Q: What does MACE-MPA-0 (machine-learned potential) give for B4CeNi6Y (space group P6/mmm)?
A: The mean atomic volume is 11 Å³/atom.

Task: estimate the EAM (force field) result for AuFeNi2 (space group Pmma).
Answer: mean atomic volume 13 Å³/atom

Task: estimate the MACE-MPA-0 (machine-learned potential) result for Co2Fe3Mn7 (space group P-4m2).
Answer: mean atomic volume 11 Å³/atom

Task: estimate the MEAM (force field) result for Co2Fe4Mn (space group Fmm2) (+1.6% isotropic strain within the (001) plane).
Answer: mean atomic volume 12 Å³/atom

Task: estimate the MACE-MPA-0 (machine-learned potential) result for ordered Ge0.125Si0.875 (space group Pm).
Answer: mean atomic volume 21 Å³/atom

Measurements on Pt (Fm-3m) find a volume of 15.09 Å³/atom (diffraction).
Task: estimate the WC result for face-centered cubic Pt.
Answer: mean atomic volume 15 Å³/atom

Task: estimate the MACE-MPA-0 (machine-learned potential) result for Ge3N8Si2Sn (space group Pm).
Answer: mean atomic volume 13 Å³/atom

Task: estimate the PBE result for C5Ta4V (space group I4/mmm) (uniaxial strain ε = +2% along [100]).
Answer: mean atomic volume 11 Å³/atom

Task: estimate the PET-OMat-S (machine-learned potential) result for YCoS3 (space group Pm-3m).
Answer: mean atomic volume 18 Å³/atom

Q: What does SevenNet-l3i5+D3(BJ) (machine-learned potential) give for Ba2O6SnTi (space group Amm2) (uniaxial strain ε = -1% along [001])?
A: The mean atomic volume is 14 Å³/atom.

Task: estimate the PET-OMAD-S (machine-learned potential) result for Ge3Si7Sn4 (space group R3m) (+3% isotropic strain within the (10-10) plane).
Answer: mean atomic volume 25 Å³/atom

Task: estimate the PBEsol result for MoS (space group P63/mmc).
Answer: mean atomic volume 14 Å³/atom

Experimentally, CSi (P63mc) has a volume of 10.34 Å³/atom (diffraction).
Task: estimate the PBE+D3(BJ) result for 2H-CSi (space group P63mc).
Answer: mean atomic volume 10 Å³/atom

Q: What does SevenNet-0 (machine-learned potential) give for Al3LuO6 (space group R3)?
A: The mean atomic volume is 10 Å³/atom.

Task: estimate the rigid-ion Morse (force field) result for GeO8Si2Sn (space group P1) (uniaxial strain ε = +0.8% along [001]).
Answer: mean atomic volume 18 Å³/atom

Q: What does PBEsol give for tetragonal As2BaNi2 (uniaxial strain ε = -2.4% along [110])?
A: The mean atomic volume is 19 Å³/atom.